Computed values

Crystal & Symmetry & Case & Theory & Remark & Result & observed \\
\hline
Ag₆Cr₂O₈BrCl & P4mm & - & PET-MAD-S 1.6 (machine-learned potential) & doubtful: the cell and its end members may not have kept one structure & enthalpy of mixing ΔH_mix from the P4/nmm end members Ag₃CrO₄Cl and Ag₃CrO₄Br 0.353 meV per atom & - \\
IrCo₂ & Immm & (100) surface, 3.9 Å thick layer & DFT (PBEsol) & doubtful & surface energy σ 3.30 J/m² & - \\
HfTiN & Cmmm & - & r2SCAN meta-GGA & - & cell length a 7.021 angstrom; b 7.499 angstrom; lattice parameter c 3.142 angstrom & - \\
Sr2CaGa3Ge3H3 & R3 & - & revPBE+D3(BJ) & - & hole effective mass (harmonic mean over directions) 0.223 m0; enthalpy of mixing ΔH_mix from the P3m1 end members CaGaGeH and SrGaGeH 2.052 meV per atom & - \\
hafnium zirconate (HfZrO₄) & P2₁ & (001) surface, 15.6 Å thick layer & HSE06@PBE & - & ionization potential 5.74 eV & - \\
ZrCuSiP & P4/nmm & neutral Zr vacancy, 32-atom cell, from the pure elements & DFT-LDA & doubtful: it includes the strain energy of another functional's geometry & E_f 5.04 eV & - \\
yttrium monoaluminate (YAlO₃) & R-3c & (11-20) surface, 8.0 Å thick layer & DFT (PBE) & - & computed bandgap 3.88 eV & - \\
Bi₂Sb₂Se₃Te₃ & - & bromine-on-tellurium substitution (Br_Te) (site 2 of 3) in a sheet, sublattice concentration 1/6 & DFT (PBEsol) & doubtful & work function 4.61 eV & - \\
boron nitride (BN) & F-43m & (110) surface, 7.7 Å thick layer & HSE06@PBE & - & CBM depth below vacuum 3.58 eV & BN (cubic, F-43m): electron affinity -0.3 eV \\
BiSb₃Te₆ & Cm & neutral antimony-site vacancy (V_Sb) (site 2 of 3), supercell size: 30 atoms & PBEsol+D3 & doubtful & net spin magnetization integrated over the cell 0.002 μ_B; maximum site-projected spin moment 0.000 μ_B & - \\
β-Ge3N4 & P63/m & (0001) surface, 4.7 Å film & DFT (PBE) & - & CBM depth below vacuum 5.77 eV & - \\
titanium(IV) oxide (TiO₂) & - & (110)-oriented slab, thickness ~12 Å, Se replacing the outermost O atoms & HSEsol & - & maximum site-projected spin moment 0.494 μ_B & - \\
SrSiO3 & Pm-3m & - & PBEsol+D3(BJ) & - & computed max. energy gap near EF 2.862 eV; computed highest occupied to lowest unoccupied eigenvalue gap 2.862 eV & - \\
alpha-GeSe & Pnma & sheet, 3 layers & HSE06@PBE & - & CBM depth below vacuum 3.43 eV & GeSe (Pnma): electron affinity 4.27 eV (ionisation energy less the band gap) \\
β-tin-type InSb & I-4m2 & (100) surface, 8.7 Å film & r2SCAN+SOC & - & density of electronic states g(E) within roughly 0.2 eV on either side of the Fermi level 0.355 states/eV per atom & - \\
B2 PdAl & - & - & DFT (PBE) & - & cell length a 3.076 angstrom & a = 3.05 Å (CsCl type) \\